{"formula": "B-site ordered inverse spinel diiron nickel tetraoxide", "sg": "P4122, No. 91", "xc": "HSE06", "largest atomic moment [μB]": 3.98, "magnetisation [T]": 0.32, "lead of parallel spins over the best other order [meV per magnetic atom]": -198, "lab value": "NiFe2O4 (inverse spinel, Fd-3m): ordered moment = 4.86 μB (for Fe, tetrahedral A site, neutron diffraction); NiFe2O4 (spinel, Fd-3m): saturation magnetisation = 0.339 T (290 K)"}
{"formula": "Fe4GeP3", "sg": "Pm, No. 6", "case": "double counting: fixed, bands: pbesol, kelvin: 600", "xc": "PBEsol+DMFT at 600 K with no U on the anions and a fixed double counting", "magnetic ions' share of the states at the poorer edge of the gap by DMFT, taken as 0 if there is no gap or a wide band sets it [%]": 0.00}
{"formula": "Na3RuO4", "sg": "P2/c, No. 13", "xc": "r2SCAN", "density [g/cm³]": 4.20, "cohesive energy [eV/atom]": 4.21}
{"formula": "ScZr3N5", "sg": "Pnma", "xc": "r2SCAN", "density [g/cm³]": 5.89, "energy above competing phases [meV/atom]": 56, "cohesive energy [eV/atom]": 6.84}
{"formula": "Sr12Co4MnGa6IrAs6O18", "sg": "C222, No. 21", "xc": "r2SCAN", "net moment [μB per atom]": 0.00}
{"formula": "Cr3Si-type V3Ni", "xc": "r2SCAN", "net moment [μB per atom]": 0.00}
{"formula": "Sr7Sc6ZrO18", "sg": "R-3, No. 148", "case": "(11-20) surface", "xc": "r2SCAN", "surface energy [J/m²]": 1.10}
{"formula": "Rh7IrAl8", "sg": "Pm-3m, No. 221", "xc": "derived from r2SCAN and from the RPA on formation and cohesion (on r2SCAN's orbitals)", "heat of formation per volume by the RPA [kJ/cm³]": 13.28}
{"formula": "Ag2Ta2Se5", "sg": "P21/m", "xc": "r2SCAN+rVV10", "volume [Å³ per atom]": 22.1}
{"formula": "Pd3Te2", "sg": "R32, No. 155", "xc": "r2SCAN", "energy of formation [eV per atom]": -0.40}
{"formula": "YV6W", "sg": "P-1, No. 2", "xc": "r2SCAN", "density [g/cm³]": 7.38, "energy above competing phases [meV/atom]": 48, "cohesive energy [eV/atom]": 5.00, "states at Fermi level [per eV per atom]": 1.17}
{"formula": "TaCr2C2P", "sg": "P63/mmc", "xc": "r2SCAN", "shear modulus [GPa]": 139, "Young's modulus [GPa]": 344}
{"formula": "cobalt monoboride (CoB)", "sg": "I41/amd, No. 141", "xc": "r2SCAN", "remark": "the magnetic order is undecided", "largest atomic moment [μB]": 0.34, "magnetisation [T]": 0.23, "size of the spin polarisation at Fermi level [%]": 26, "lead of parallel spins over the best other order [meV per magnetic atom]": 1.8}
{"formula": "orthorhombic CaCl2", "sg": "Pnnm", "xc": "r2SCAN", "volume [Å³ per atom]": 28.1, "lab value": "volume = 28.09 Å³/atom (diffraction)"}
{"formula": "CoNiIn3", "sg": "C222, No. 21", "xc": "r2SCAN", "volume [Å³ per atom]": 18.0}
{"formula": "AgZrNS", "sg": "Pmn21, No. 31", "case": "(010) surface", "xc": "r2SCAN", "ionization potential [eV]": 4.82}